DFT results

crystal	space group	method	remark	calculated energy gap [eV]	measured
tetragonal As₂GeZn	P4̄m2	r²SCAN	-	0.00	As2GeZn (I-42d): band gap 1.15 eV
hexagonal CuS₇SiTb₃	P6₃	r²SCAN	4f levels left out	2.01	-
monoclinic F₅H₉N₃Ta	P2₁/c	r2SCAN+rVV10	-	5.38	-
Sr2ScAlO5	Ima2	r²SCAN	-	3.88	-
rhombohedral Mg₃O₈V₂	R3̄m	r²SCAN	-	3.72	Mg3O8V2 (Cmce): optical gap 3.85 eV (fundamental absorption boundary, optical absorption)
rammelsbergite (As₂Ni)	-	r²SCAN	-	0.00	band gap 0.05 eV (β, rammelsbergite, marcasite type, ceramic, thermal gap, approximate, from data at 400-500 K, resistivity vs temperature)
cubic Fe₄MnO₈Zn	F4̄3m	r2SCAN+U	-	1.33	-
monoclinic CrGe₂NaO₆	C2/c	r2SCAN+U	-	2.96	-
tetragonal BLiO₄Si	I4̄	r²SCAN	-	7.40	-
Gd4Al4O11	Pm	r²SCAN	-	1.25	-
monoclinic O₁₃V₆	Cm	r2SCAN+U	-	0.00	O13V6 (phase not stated): band gap 0.12 eV (100 K, insulating phase, approximate, angle-integrated photoemission gap, soft X-ray photoemission)
cubic perovskite Cl₃MnRb	-	r2SCAN+U	-	4.68	-
hcp Co	-	r²SCAN	-	0.00	band gap 0 eV (a metal, no gap)
LiAlSi4O10	P2/c	r²SCAN	-	6.06	-
monoclinic Ho₂O₆S	C2/c	r²SCAN	4f levels left out	6.08	-
hexagonal AgS₇SiSm₃	P6₃	r²SCAN	4f levels left out	2.07	-
trigonal Ba₃CaIr₂O₉	P3̄m1	r²SCAN	-	0.00	-
monoclinic Te₂V	C2/m	r2SCAN+rVV10	-	0.00	-
Sr7Ru4O19	C2/m	r²SCAN	-	0.00	-
monoclinic AsFO₄Zr	C2/m	r²SCAN	-	5.19	-
CIPS (CuInP₂S₆)	Cc	r2SCAN+rVV10	-	1.92	-
monoclinic La₂NiO₆Pd	P2₁/c	r2SCAN+U	-	1.74	-
trigonal BiO₆ScU	P3̄1c	r²SCAN	-	1.75	-
TlSmTe2	R-3m	r2SCAN+rVV10	4f levels left out	0.69	-
AlSiS	R-3m	r2SCAN+rVV10	-	1.10	-
rhombohedral AsSbSnZn	R3m	r2SCAN+rVV10	-	0.10	-
cubic NdTl	Pm3̄m	r²SCAN	4f levels left out	0.00	-
alpha-O₃Rh₂	-	r²SCAN	-	0.98	band gap 1.4 eV (I)
trigonal SSb₃Te₂	P3̄m1	r2SCAN+rVV10	-	0.00	-
rhombohedral AlGeTe	R3̄m	r2SCAN+rVV10	-	0.88	-
cubic ClFNa₆O₈S₂	Fm3̄m	r²SCAN	-	5.62	-
tetragonal Br₆In₂Zr	P4/mnc	r2SCAN+rVV10	-	2.34	-